Al2TaPO8 in Cmmm (P = 6 GPa) was studied in HSE, where its calculated band gap equals 3.18 eV. KYbBr3 in Pm-3m ((111) in-plane biaxial strain of -0.75%) was studied in ωB97X (remark: 4f levels left out), where its calculated band gap equals 9.35 eV. Within HSE, LaGaWO6 in P312 is found to have a calculated band gap of 4.25 eV. Within GGA-PBEsol, Rb2FeO4 in Cmcm (spins alternating (001) planes) (remark: doubtful) is found to have a calculated band gap of 1.12 eV. Within OFR2, Ta2Ni3 in P4/nmm is found to have a calculated band gap of 0.00 eV. MgCdSeTe in P3m1 was studied in evGW@r2SCAN, where its calculated band gap equals 2.53 eV. Within r²SCAN, GdNiO2 in P4/mmm (P = 12 GPa) is found to have a calculated band gap of 0.00 eV. CsCrTe2 in R3m (P = 1.5 GPa) was studied in HSE, where its calculated band gap equals 1.06 eV. Within r2SCAN+rVV10, PbSn2Te3 in Immm is found to have a calculated band gap of 0.29 eV. Within HSE12, S2As2O9 in P21/c is found to have a calculated band gap of 6.44 eV. Within HSE06+D3(BJ), silicon monophosphide in R-3m is found to have a calculated band gap of 1.05 eV. Experimentally, SiP (Cmc21) has a band gap of 1.71 eV. Within rev-vdW-DF2, TlOBr in Pmmn (with the lattice vectors of TlOCl) is found to have a calculated band gap of 0.43 eV. CaAsP in Pna21 was studied in DD-RSH-CAM, where its calculated band gap equals 1.85 eV. Within AM05, Au2HgGeS3Se in Cm is found to have a calculated band gap of 0.25 eV. Within HSE, Ti3Cr3CN5 in P3m1 is found to have a calculated band gap of 0.00 eV. Within r2SCAN+SOC, La4Pd5In in P4/mmm is found to have a calculated band gap of 0.00 eV.